Crystal; Space group; Case; Theory; Remark; Result; expt.
AgAlOSe; R3m; -; GGA-PBE; doubtful; unit-cell edge length c 30.56 angstrom; -
ordered CdS0.5Se0.5; P-4m2, No. 115; uniaxial [100] strain of -2%; GGA-PBE; -; "unit-cell edge length c 6.153 angstrom; density ρ 5.030 g/cm^3; mean nearest-neighbour (NN) spacing 2.600 angstrom; shortest center-to-vertex distance in the Cd coordination polyhedron 2.576 angstrom; first-shell Cd bond distance (max.) 2.667 angstrom; ⟨ε⊥⟩ 0.682 %"; -
2H-Ge; -; -1.6% (10-10) biaxial strain; GGA-PBEsol; -; "unit-cell edge length c 6.501 angstrom; density ρ 5.380 g/cm^3; mean nearest-neighbour (NN) spacing 2.437 angstrom; shortest center-to-vertex distance in the Ge coordination polyhedron 2.437 angstrom; first-shell Ge bond distance (max.) 2.451 angstrom; out-of-plane strain ε⊥ for the (10-10) orientation 0.771 %"; "Ge (P63/mmc): a = 3.986, c = 6.577 Å (nanostructure, synchrotron X-ray diffraction); unstrained Ge (cubic, Fd-3m): density = 5.323 g/cm³ (298 K)"
α-cristobalite SiO2; P41212, No. 92; -; GGA-PBEsol; doubtful; unit-cell edge length c 6.976 angstrom; a = 4.973, c = 6.926 Å (α-cristobalite)